Calculated properties

ordered Si$_{0.5}$Sn$_{0.5}$ (space group No. 51), $\mathrm{Sb_{Si}}$ defect, 6.25% Sb; DFT (PBEsol); lattice constant a 4.250 Å; lattice constant b 4.259 Å; lattice constant c 6.012 Å; mean distance from the doped site to its 4 nearest neighbours 2.763 Å; change in volume per atom 2.051 %
InCu3O2 (space group R-3m), N substituting for O, 1 in 8; DFT (PBEsol); substitution energy 2.38 eV
NbPtSSe$_{3}$ (space group No. 156), neutral $\mathrm{v_{Nb}}$ defect, 24-atom cell, from the pure elements; PBE+D3(BJ); formation energy 3.64 eV
ordered InP$_{0.5}$As$_{0.5}$ (space group No. 166); DFT (LDA); density of states within about 0.4 eV of the Fermi level 0.497 states/eV per atom
TaNbW$_{3}$ (space group No. 107), (110) surface plane, 9.1 Å film; DFT (PBEsol); density of states within about 0.2 eV of the Fermi level 0.774 states/eV per atom
HfSnS4 (space group P2/m), sheet, 1 layer; r²SCAN+D3(BJ); cleavage energy 0.30 J/m²
cadmium indium selenide (space group No. 121); DFT (PBE); lattice constant a 5.876 Å; lattice constant c 12.12 Å; density 5.222 g/cm³; mean distance to the nearest neighbour 2.645 Å; shortest distance between two atoms 2.638 Å [lab value: CdIn2Se4 (tetragonal pseudocubic, P-42m): density 5.54 g/cm³]
W$_{3}$Ge$_{2}$Si$_{4}$ (space group No. 12), (010) surface plane, 4.6 Å film; SCAN; work function 4.76 eV
ordered Ge$_{0.25}$Si$_{0.75}$C (space group No. 215); DFT (PBEsol); lattice constant a 4.420 Å; density 3.942 g/cm³; mean distance to the nearest neighbour 1.905 Å; mean distance from Ge to its 4 nearest neighbours 1.968 Å
ruthenium dioxide (space group No. 136), $\mathrm{Sn_{Ru}}$ defect, 1 in 8; DFT (r2SCAN); density of states within about 0.4 eV of the Fermi level 0.573 states/eV per atom
Hf$_{3}$AlN (space group No. 63), $\mathrm{Cl_{N}}$ defect, 1 in 6; DFT (PBEsol); density of states within about 0.4 eV of the Fermi level 0.478 states/eV per atom
OsRu$_{3}$P$_{8}$ (space group No. 12); DFT (PBEsol); hole mass (harmonic mean over directions) 0.341 m_e; shear modulus (Hill average) 151.6 GPa; Young's modulus (Hill average) 367.5 GPa; highest zone-centre vibration of the computed cell 518.0 cm⁻¹; energy of mixing from RuP2 and OsP2 in the Pnnm structure -0.980 meV/atom; Poisson's ratio (Hill average) 0.212
YSc$_{5}$N$_{6}$ (space group No. 10), $\mathrm{In_{Sc}}$ defect (site 1 of 3), 1 in 10; DFT (PBEsol); lattice constant a 5.587 Å; lattice constant b 3.225 Å; lattice constant c 7.888 Å; mean distance from the doped site to its 6 nearest neighbours 2.312 Å; change in volume per atom 1.146 %
ordered Al$_{0.125}$Ga$_{0.875}$P$_{0.25}$As$_{0.75}$ (space group No. 8); PET-OMAD-S (machine-learned potential); bulk modulus 67 GPa
CoAl$_{2}$ (space group No. 139), (001) surface plane, 8.3 Å film; WC; calculated band gap 0.00 eV
HfNbC$_{2}$ (space group No. 123), $\mathrm{Ti_{Hf}}$ defect, 1 in 8; DFT (PBEsol); substitution energy 0.17 eV
FeTaSe$_{4}$ (space group No. 8), free-standing 2D crystal, 4 layers; r²SCAN+rVV10 (remark: doubtful); cleavage energy 0.36 J/m²
MgZnO2 (space group Pmc21), (010) surface, 16.8 Å film; HSE06@PBE; calculated smallest direct gap 3.435 eV [lab value: MgZnO2 (alloy, P63mc): band gap 4.5 eV (film)]
ordered Cd$_{0.25}$Hg$_{0.25}$Zn$_{0.5}$S (space group No. 156), (11$\bar{2}$0) surface plane, 10.0 Å film; DFT (PBE); calculated smallest direct gap 1.457 eV
Mg5S3Te2 (space group I-4m2), (100) surface, 8.6 Å film; hybrid DFT (HSE06); calculated band gap 2.97 eV
ordered Mg$_{0.5}$Cd$_{0.5}$Cu$_{2}$SiSe$_{4}$ (space group No. 6); MACE-MPA-0 (machine-learned potential); bulk modulus 57 GPa
Al$_{3}$Ga$_{3}$As$_{4}$Sb$_{2}$ (space group No. 8), (010) surface plane, 6.3 Å film; DFT (PBE) (remark: doubtful); work function 4.68 eV
ordered Sn$_{0.25}$Si$_{0.75}$ (space group No. 42); DFT (PBE) (remark: doubtful: it includes the strain energy of another functional's geometry); formation energy 0.21 eV per atom
ordered Mg$_{0.75}$Cd$_{0.25}$I$_{2}$, free-standing 2D crystal; DFT (PBE); formation energy -1.07 eV per atom